{"compound": "germanium diselenide (GeSe2)", "system": "nanosheet", "method": "PET-OMAD-S (machine-learned potential)", "formation energy per atom [eV atom⁻¹]": -0.16}
{"compound": "PbPtF6", "space_group": "R-3m", "method": "GGA-PBE", "formation energy per atom [eV atom⁻¹]": -1.78}
{"compound": "Sn3ZrS4Se4", "space_group": "P-3m1", "method": "vdW-DF", "formation energy per atom [eV atom⁻¹]": -0.73}
{"compound": "SrCdPF", "space_group": "P4/nmm", "method": "SevenNet-l3i5 (machine-learned potential)", "remark": "doubtful: it includes the strain energy of another functional's geometry", "formation energy per atom [eV atom⁻¹]": -1.80}
{"compound": "rock-salt scandium nitride", "measured": "formation enthalpy = -284.5 kJ/mol (single crystal, 298 K)", "method": "PBEsol+SOC", "remark": "doubtful: it includes the strain energy of another functional's geometry", "formation energy per atom [eV atom⁻¹]": -2.09}
{"compound": "Y2Sc2AlN5", "space_group": "R3m", "method": "MACE-MPA-0 (machine-learned potential)", "formation energy per atom [eV atom⁻¹]": -1.61}
{"compound": "Ga2PI", "space_group": "P3m1", "method": "LDA", "formation energy per atom [eV atom⁻¹]": -0.21}
{"compound": "Sn2WMoS8", "space_group": "Pmm2", "method": "rVV10", "formation energy per atom [eV atom⁻¹]": -0.43}
{"compound": "CdSc2SnO6", "space_group": "P-3m1", "method": "r2SCAN+D3(BJ)", "formation energy per atom [eV atom⁻¹]": -2.58}
{"compound": "rutile titanium dioxide", "space_group": "P42/mnm", "measured": "formation enthalpy = -218 kcal/mol, or -3.151 eV/atom (rutile, 298 K)", "method": "GGA-PBE", "formation energy per atom [eV atom⁻¹]": -3.00}
{"compound": "niobium phosphide (NbP)", "space_group": "P63/mmc", "system": "started as wurtzite", "method": "r²SCAN", "remark": "doubtful: it includes the strain energy of another functional's geometry", "formation energy per atom [eV atom⁻¹]": -0.67}
{"compound": "PtCoO2", "space_group": "R-3m", "method": "rSCAN", "remark": "doubtful: it includes the strain energy of another functional's geometry", "formation energy per atom [eV atom⁻¹]": -1.09}
{"compound": "rock-salt gallium phosphide", "space_group": "Fm-3m", "measured": "GaP (F-43m): formation enthalpy = -103 kJ/mol, or -0.535 eV per atom (from red phosphorus, at 298 K, by solution calorimetry in liquid tin)", "method": "LDA", "remark": "doubtful: it includes the strain energy of another functional's geometry", "formation energy per atom [eV atom⁻¹]": -0.04}
{"compound": "HfWCo2Si2", "space_group": "Pmc21", "method": "GGA-PBE", "formation energy per atom [eV atom⁻¹]": -0.65}
{"compound": "BaEuRu4Al6", "space_group": "P6/mmm", "method": "GGA-PBEsol", "formation energy per atom [eV atom⁻¹]": -0.34}
{"compound": "In4BP3Sb2", "space_group": "R3m", "method": "vdW-DF2", "formation energy per atom [eV atom⁻¹]": 0.18}